{"formula": "nickel monoselenide (NiSe)", "sg": "R3̄m, rhombohedral", "case": "freestanding sheet, layer number N = 1", "xc": "r2SCAN+D3(BJ)", "density of states N(E) averaged over approximately EF ± 0.2 eV [states/eV per atom]": 0.765}
{"formula": "In3Se4", "case": "neutral Se vacancy (6-fold site) in a sheet, 28-atom cell", "xc": "BLYP", "remark": "doubtful", "E_vac − EF [eV]": 5.01}
{"formula": "Ti₄SiC₂As", "sg": "P6̄m2, hexagonal", "case": "(112̄0) face, 6.2 Å thin film", "xc": "DFT-r2SCAN", "E_vac − EF [eV]": 3.47}
{"formula": "tantalum(IV) carbide (TaC)", "sg": "P6̄2m, hexagonal", "xc": "DFT-PBEsol", "volume [Å³ per atom]": 11.9, "experimental value": "TaC (Fm-3m): volume = 11.04 Å³/atom (diffraction)"}
{"formula": "Co₂GaAl", "case": "thin (110)-oriented layer, ~8 Å thick", "xc": "SG4", "density of states N(E) averaged over approximately EF ± 0.2 eV [states/eV per atom]": 0.779}
{"formula": "Mg₂ZnN₂", "sg": "C2/m, monoclinic", "case": "(100) face, 13.9 Å thin film", "xc": "BEEF-vdW", "remark": "doubtful: it includes the strain energy of another functional's geometry", "surface energy γ [J m-2]": 1.06}
{"formula": "In4Al3Sb7", "sg": "Cm", "case": "neutral O interstitial, 42-atom cell", "xc": "DFT-r2SCAN", "largest host-atom relaxation distance [Å]": 1.069}
{"formula": "BaAuGe", "sg": "P6₃/mmc, hexagonal", "case": "zinc dopant on a gold site, 1 of 8 replaced", "xc": "DFT-r2SCAN", "ΔE_sub [eV]": 0.33}
{"formula": "PdCu₂Se₄", "sg": "Imma, orthorhombic", "case": "neutral selenium vacancy defect (next to 2 Cu and 2 Pd), 28-atom host supercell", "xc": "DFT-PBEsol", "density of states N(E) averaged over approximately EF ± 0.4 eV [states/eV per atom]": 0.600}
{"formula": "V₂ZnN", "sg": "R3̄m, rhombohedral", "case": "(112̄0) face, 4.3 Å thin film", "xc": "DFT-HSE06", "calculated E_gap [eV]": 0.00}
{"formula": "tellurium(IV) bromide (TeBr₄)", "sg": "P1̄, triclinic", "case": "neutral tellurium vacancy defect, 30-atom simulation cell, Br-rich chemical potentials", "xc": "r2SCAN+D3(BJ)", "remark": "doubtful: it includes the strain energy of another functional's geometry", "formation energy E_f [eV]": -0.32}
{"formula": "NaAlAsO4F", "sg": "C2/c", "case": "(010) surface, 8.5 Å film", "xc": "DFT-PBEsol", "surface energy γ [J m-2]": 2.26}
{"formula": "Hf₂FePtSb₂", "sg": "I4̄2d, tetragonal", "case": "(110) face, 10.9 Å thin film", "xc": "DFT-HSE06", "E_vac − E_CBM [eV]": 3.79}
{"formula": "SrFeN2", "sg": "P21/c", "xc": "N12", "density of states N(E) averaged over approximately EF ± 0.4 eV [states/eV per atom]": 0.599}
{"formula": "InGaSb₂", "sg": "Pmc2₁, orthorhombic", "xc": "SevenNet-l3i5+D3(BJ) (machine-learned potential)", "volume [Å³ per atom]": 31.5}
{"formula": "SrSnTeO₆", "sg": "P312, trigonal", "xc": "DFT-PBEsol", "harmonic average of the effective mass of holes over crystal directions [mₑ]": 4.043, "G_VRH [GPa]": 45.30, "Young's modulus E in the Hill approximation [GPa]": 117.2, "elastic tensor component C11 [GPa]": 214.4, "elastic tensor component C12 [GPa]": 103.9}
{"formula": "V₇Mo₂", "sg": "C2/m, monoclinic", "case": "(100) face, 9.0 Å thin film", "xc": "r2SCAN+rVV10", "density of states N(E) averaged over approximately EF ± 0.2 eV [states/eV per atom]": 1.092}
{"formula": "MnFeCoPd", "sg": "P4mm, tetragonal", "xc": "BLYP", "density of states N(E) averaged over approximately EF ± 0.2 eV [states/eV per atom]": 1.281, "mean magnitude of the group velocity on the Fermi surface [10⁵ m/s]": 2.068, "electron spin polarization in an energy window around EF [%]": 26.91, "largest local magnetic moment (spin contribution) [μB]": 2.735}
{"formula": "kesterite Cu₂ZnGeTe₄", "case": "platinum dopant on a zinc site, 1 of 4 replaced", "xc": "optB88-vdW", "remark": "doubtful: it includes the strain energy of another functional's geometry", "ΔE_sub [eV]": 1.22}
{"formula": "Hf₂RuGe₂", "sg": "P4/mbm, tetragonal", "xc": "DFT-r2SCAN", "density of states N(E) averaged over approximately EF ± 0.4 eV [states/eV per atom]": 0.354}
{"formula": "HfZn₃Al₃", "sg": "R3̄m, rhombohedral", "xc": "DFT (LDA)", "density of states N(E) averaged over approximately EF ± 0.4 eV [states/eV per atom]": 0.346}
{"formula": "SrHN", "sg": "Cmcm, orthorhombic", "case": "(001) face, 16.3 Å thin film", "xc": "DFT-HSE06", "film thickness t from the outermost nuclear positions [Å]": 15.34, "shortest interatomic distance [Å]": 1.033}
{"formula": "ThNF", "sg": "R-3m", "case": "(10-10) surface, 4.6 Å film", "xc": "DFT-HSE06", "E_vac − E_CBM [eV]": 2.39}
{"formula": "SnGe₃Si₁₀", "sg": "R3m, rhombohedral", "case": "neutral antisite tin on the silicon sublattice (site 9 of 10), 42-atom supercell, referenced to the pure elements", "xc": "DFT-PBEsol", "formation energy E_f [eV]": 0.32}